DFT results

| Compound | Symmetry | System | Theory | Remark | Result | experiment |
|---|---|---|---|---|---|---|
| Al0.75Sc0.25N (wurtzite), O content 6.25% of anion sites, compensating cation vacancies 2.08% of cation sites | - | (0001) film, -1% epitaxial strain, one Al35Sc12N45O3 SQS supercell | PBEsol | not checked against measurements | piezoelectrically stiffened longitudinal sound velocity along the c axis 9.22 km/s | - |
| wurtzite AlN doped with Y (16.7% of all cation sites), with the dopants restricted to alternating c-planes | - | fully relaxed Al40Y8N48 supercell | r²SCAN+rVV10 | - | basal-plane static dielectric constant at fixed strain 9.32; c-axis static dielectric constant, strain-clamped 10.31 | - |
| HfCl4 on Si(100)(2×1) with a single OH and a single H on each dimer, the OH groups aligned on one side of the row | - | molecular adsorbate, areal density 0.85 nm⁻² | r²SCAN+rVV10 | - | surface distortion energy 0.30 eV; adsorbate deformation energy 0.72 eV; ΔE_int of the deformed adsorbate and slab -2.27 eV; nonlocal dispersion contribution to the adsorption energy -0.42 eV; ΔZPE of adsorption 0.02 eV; top harmonic vibrational wavenumber of the adsorbate 368 cm^-1 | - |
| isolated neutral Mg–Ar atom pair | - | lowest state found, E(AB) − E(A) − E(B) | scalar-relativistic LDA | not checked against measurements | E_int at R = 0.9 Å 92.44 eV; E_int at R = 1 Å 65.96 eV; E_int at R = 1.1 Å 46.84 eV; E_int at R = 1.2 Å 32.60 eV; E_int at R = 1.3 Å 22.34 eV; E_int at R = 1.4 Å 15.21 eV | - |
| OH-containing amorphous SiO2 (OH/Si molar ratio 1/6, cell composition Si36O75H6) | - | one Ar atom, at the transition state in the bottleneck of one simulation cell, within a ring of 12 Si and 12 O, centered 2.28 Å from the nearest atom of the unperturbed glass, shortest contact Ar···O 2.77 Å | r²SCAN+rVV10 | the glass is a bond-switching model | highest harmonic eigenfrequency of the guest with the glass immobilised 190 cm^-1; rigid-host harmonic frequency ω of guest mode 2 (in descending order of frequency) 110 cm^-1 | - |
| amorphous In-Ga-Zn-O (In:Ga:Zn = 1:3:2) | - | O atom (bonded to 2 Ga and 1 Zn at 1.81 to 2.04 Å), pristine structure from quench run 5 | LAK on r²SCAN geometries | such values missed their lab check; a learned potential made the glass | ¹⁷O NMR quadrupolar coupling parameter C_Q -4.66 MHz | - |
| non-crystalline In-Ga oxide of metal composition In:Ga = 1:1 | - | O atom (bonded to 1 In and 2 Ga; 3.51 Å from the defect) at an O vacancy holding one H (charge -1; as H on metal; the missing O was bonded to 1 In and 2 Ga; nearest metals In at 1.5 Å, Ga at 1.7 Å, Ga at 2.7 Å, Ga at 3.5 Å and In at 3.7 Å) | HSE06 on r²SCAN geometries | such values missed their lab check; a learned potential made the glass; metals trap two of the electrons, and in HSE06 such forms are almost never as stable as charge +1 | ¹⁷O NMR quadrupolar coupling parameter C_Q 4.82 MHz | - |
| ionization of [MnF2(H2O)4] in water to its conjugate base [MnF2(OH)(H2O)3]⁻ and H⁺ | - | - | r²SCAN-D4/SMD//B3LYP-D4 with 12 explicit outer waters | the same calculation in ωB97M-V/SMD missed its lab check; the method's mean absolute error on like measurements is 2.6 log units | acid dissociation constant (pKa) at 25 °C 9.2 | - |
| bare WC(0001), ending in W | - | recoil ejection of C from the surface, C bonded to 6 W atoms of the slab and 1.35 Å lower than the highest atom, initial velocity along the outward normal, 0.88 nm² supercell, T = 0 K | r²SCAN molecular dynamics | not checked against measurements; r2SCAN probably overstates the slab's magnetism; it probably has to squeeze past another atom; from the kinematics of one elastic head-on hit from behind, so not a sputtering threshold | kinematic minimum of the He ion energy for producing the threshold recoil 16.3 eV; kinematic minimum of the Ne ion energy for producing the threshold recoil 13.1 eV; kinematic minimum of the Ar ion energy for producing the threshold recoil 17.2 eV; kinematic minimum of the Kr ion energy for producing the threshold recoil 27.9 eV; kinematic minimum of the Xe ion energy for producing the threshold recoil 39.9 eV; critical electron-beam energy for recoil ejection 63.2 keV | - |
| clean tungsten (110) surface | - | reaction Ta(NMe2)5 → Ta(NMe2)4* + NMe2* (Ta(NMe2)5 = pentakis(dimethylamido)tantalum) at a full inhibitor layer of butanethiol (bound by BuSH → C4H9* + S* + ½ H2; 2.7 per nm²), less one molecule per cell,, A = 1.48 nm², P = 10 Pa | transition-state theory on r²SCAN+rVV10 | not checked against measurements; a product has no bond to the surface, and might desorb; from a constrained structure, not a true saddle; the inhibitors move aside, over an unknown barrier; the product can fall back, so it assumes a further step that takes 1 s; with estimated vibrations | log10 of the net turnover frequency in s⁻¹ at 150 °C, neglecting competing reactions -10.1; log10 of the net turnover frequency in s⁻¹ at 250 °C, neglecting competing reactions -11.7; log10 of the net turnover frequency in s⁻¹ at 350 °C, neglecting competing reactions -12.7 | - |
| reaction TaCp(CO)2* → Ta(CO)2* + (Cp)* on Si-terminated TaSi2(10-12) | - | - | rev-vdW-DF2 | this method puts whole depositions too far uphill; the surface itself rearranges | ΔE of reaction with adsorbates at infinite separation 1.14 eV | - |
| isolated neutral Si–Pd atom pair | - | lowest state found, E(AB) − E(A) − E(B) | scalar-relativistic r²SCAN | not checked against measurements | E_int at R = 0.2 Å 11493.7 eV; E_int at R = 0.25 Å 7049.5 eV; E_int at R = 0.3 Å 4647.5 eV; E_int at R = 0.35 Å 3239.6 eV; E_int at R = 0.4 Å 2296.1 eV; E_int at R = 0.45 Å 1642.2 eV | - |
| amorphous In-Ga-Zn-O (In:Ga:Zn = 4:1:1) | - | O atom (bonded to 4 In; 2.75 Å from the defect) at an O vacancy holding one H (charge +1; as H on metal; the missing O was bonded to 3 In and 1 Ga; nearest metals In at 2.1 Å, Ga at 2.2 Å, In at 2.3 Å, In at 2.7 Å and Zn at 3.0 Å) | r²SCAN | such values missed their lab check; a learned potential made the glass | ¹⁷O NMR quadrupolar coupling parameter C_Q 3.15 MHz; η (EFG) 0.07 | - |
| gaseous Ca(OH)2⁻ | - | doublet, anion of: dihydroxocalcium | ωB97X-D3(BJ) | - | central atom–ligand distance d(Ca–O) 2.070 angstrom; oxygen–calcium–oxygen angle 127 degrees | - |
| BAs | F-43m | intrinsic-type stacking fault on the (111) plane, electron concentration 10×10²⁰ cm⁻³ | HSE06 on r²SCAN geometries | not checked against measurements | planar fault energy 67.0 mJ/m² | - |
| a-Al2O3 slab with 7.2 surface OH per nm² | - | reaction O-H* + AlMe2(OiPr) → O-AlMe2* + iPrOH (AlMe2(OiPr) = isopropoxodimethylaluminium) at a full inhibitor layer of bis(dimethylamino)dimethylsilane (bound by SiMe2(NMe2)2 + H* → SiC4H12N* + C2H7N; 1.8 per nm²), A = 1.11 nm², P = 10 Pa | transition-state theory on HSE06-D3(BJ)//r²SCAN+rVV10 | not checked against measurements; one patch of a glass that a learned potential made; the slab has a lower form; with estimated vibrations | log10 of the net turnover frequency in s⁻¹ at 150 °C, neglecting competing reactions -3.3; log10 of the net turnover frequency in s⁻¹ at 250 °C, neglecting competing reactions 0.1; log10 of the net turnover frequency in s⁻¹ at 350 °C, neglecting competing reactions 0.7 | - |
| polar Pca2₁ ZrO2 containing Mg on 3.12% of cation sites together with compensating O-site vacancies on 1.56% of O sites | - | (001) film under -1% biaxial strain, one quasirandom Zr31MgO63 supercell, lowest of the unconstrained polarization-reversal paths found, 32 f.u. reversed | HSE06 on r²SCAN+rVV10 geometries | - | calculated Eg (at the transition state) 5.2 eV | - |
| gas-phase reaction SiBr4 + HF → SiFBr3 + HBr | - | - | ωB97M(2)//PBE0-D3(BJ) | not checked against measurements; the barrier from the reactants' complex may be much higher | enthalpy of activation, ΔH‡, at T = 298 K for a single step, with separated reactants as the zero of enthalpy 130.7 kJ mol⁻¹ | - |
| HfSn | P213 | - | r²SCAN | the lattice has imaginary phonons at 295 K in one or more functionals | unit-cell parameter a 5.643 angstrom | a = 5.594 Å (diffraction) |
| F⁻ binding to [TiF(H2O)5]³⁺ in water to give [TiF2(H2O)4]²⁺ and H2O | - | - | ωB97M-V/SMD//B3LYP-D4 with 12 explicit outer waters | this method missed its lab check; the method's mean absolute error on like measurements is 1.8 log units | log K for binding at 25 °C 10.8; ΔrG° at 25 °C -61.9 kJ mol⁻¹ | - |
| wurtzite GaN | P63mc | N on Ga's site, charge -1, spin 1/2, about Cs symmetry, nucleus: Ga with 4 N at 1.86 to 1.97 Å, 3.45 Å from the atom with the most spin | HSE06 | the isotropic part lacks core polarization | ⁶⁹Ga isotropic hyperfine coupling -8.93 MHz; b(⁶⁹Ga) (axial hf term, A∥ = a + 2b) 0.42 MHz | - |
| amorphous WO3 slab with a surface OH density of 4.1 per nm², modeling the native oxide on tungsten | - | full inhibitor layer of trimethoxy(propyl)silane (bound by Si(nPr)(OMe)3 + H* → SiC5H13O2* + CH4O), 1.46 nm² surface unit cell, packing density 2.0 molecules/nm² | r²SCAN+rVV10 | one patch of a glass that a learned potential made | average Si-O bond length to the surface 1.64 angstrom; mean net Bader charge of the largest adsorbed fragment per molecule 0.89 e; dipole moment change per cell with respect to the uninhibited surface (positive end outward = positive) 0.75 e Å | - |
| diamond-cubic Ge | - | complex of a hydrogen interstitial defect and a monovacancy, at the measured lattice, charge -3, atom: Ge with 1 H at 1.54 Å and 3 Ge at 2.43 to 2.44 Å, 1.5 Å from the defect | r²SCAN ΔSCF | such values missed their lab check; one k-point can split like atoms by about 0.3 eV | Ge 2p core-electron binding energy shift (ΔCEBE) relative to the pristine lattice -0.61 eV; initial-state Ge 2p binding-energy shift with respect to the pristine crystal -0.69 eV; final-state contribution to the Ge 2p core-level shift relative to the perfect crystal 0.08 eV | - |
| polar Pca2₁ HfO2 containing Nd on 6.25% of cation sites together with compensating O-site vacancies on 1.56% of O sites | - | stress-free, single Hf30Nd2O63 special quasirandom structure, collective polarization reversal through the Pbcm intermediate with oxygen crossing the cation planes | r²SCAN+rVV10 | - | mean anion displacement relative to the cations 0.696 angstrom; mean effective charge of an anion over its switching displacement -2.04 e | - |
| a-Si3N4 surface bearing 4.3 NH2 groups and 4.3 NH groups per nm² | - | reaction [C5H7O2]* + MoO2Cl2 → Cl* + [C5H7O2]MoO2Cl at a full inhibitor layer of acetylacetone (enol) (bound by Hacac + NH2* → C5H7O2* + NH3; 3.4 per nm²), A = 1.16 nm², P = 10 Pa | transition-state theory on r²SCAN+rVV10 | not checked against measurements; a higher saddle may lie on the way; its edge-sharing tetrahedra may be unusually reactive; one patch of a glass that a learned potential made; the slab has a lower form; with estimated vibrations | log10 of the net turnover frequency in s⁻¹ at 250 °C, neglecting competing reactions -25.4; log10 of the net turnover frequency in s⁻¹ at 400 °C, neglecting competing reactions -19.8; log10 of the net turnover frequency in s⁻¹ at 550 °C, neglecting competing reactions -16.2 | - |
| gaseous carbon dioxide (CO2) | - | C atom (bonded to 2 O), molecule in isolation | r²SCAN ΔSCF on r²SCAN+rVV10 geometries | - | C 1s ionization potential (IP, relative to vacuum, aligned to one experimental line) 297.63 eV; C 1s binding energy shift relative to C bonded to 4 H in gas-phase CH4 6.79 eV; initial-state C 1s chemical shift referenced to C bonded to 4 H atoms in the free CH4 molecule 5.68 eV; C 1s BE shift due to final-state effects, referenced to C with 4 bonded H neighbors in CH4 vapor 1.11 eV | - |
| a 4-atom Co cluster on bare NiAl(110) | - | unreacted with the surface | RPBE | the same calculation in r2SCAN+rVV10 missed its lab check | energy of the heaped or upright form less the flat-lying form 0.49 eV | - |
| gaseous Fe(CO)5 | - | - | PBE0-D3(BJ) | - | dipole moment 0.00 D; highest occupied molecular orbital (HOMO) energy -7.35 eV; calculated E_gap (HOMO-LUMO) 6.21 eV; zero point energy 114.2 kJ mol⁻¹; standard-state entropy at 298 K 425 J/(mol K); harmonic vibrational frequency of the most intense IR band 2108 cm^-1 | - |
| a free-standing (100) film of 2 cation layers cut from non-polar orthorhombic (Pbcn) HfO2 | - | indexed on a 4.9 × 5.7 × 5.2 Å cell, bare | r²SCAN+rVV10 | not checked against measurements | energy of the parent bulk crystal relative to the bulk monoclinic (P21/c) phase 120.4 meV per cation | - |
| Ta2Si | I4/mcm | tantalum-on-silicon-site plus silicon monovacancy pair | RPBE + transition-state theory with r²SCAN vibrations | the same calculation in r2SCAN missed its lab check on diffusion in compounds; a lower path may exist | log10 of the basal-plane defect diffusion coefficient in cm²/s at 300 °C -51.6 | - |
| shorted metal-ferroelectric-metal structure of Pca2_1 ZrO2(001) with Cu(111) as top and bottom electrodes | - | 8 cation planes thick, fcc Cu strained to fit the film, abrupt single-domain model, polarization counted from cubic fluorite, at the interface that the polarization points toward | r²SCAN+rVV10 | not checked against measurements; the film reconstructed here | interfacial separation (outermost film cations to first electrode plane) 2.58 angstrom; buckling of the first electrode layer 0.46 angstrom; areal charge density σ of the nearer electrode half from Bader analysis -1.88 e/nm²; Bader atomic charge averaged over the film's outermost O atoms -1.28 e; Δz_max of the film's O beyond its outermost cations 0.46 angstrom | - |
| SiBr4 adsorbed on a bare TiSi2 (C54) (001) slab | - | molecular adsorbate, areal density 0.64 nm⁻² | r²SCAN+rVV10 | not checked against measurements; partly dissociated, with a bond stretched by over 18%; the thin slab distorts; the surface is metastable, as it has a lower form; at best metastable, as a reacted form is lower in r2SCAN+rVV10 | E_slab+ads − E_slab − E_ads,free -2.98 eV | - |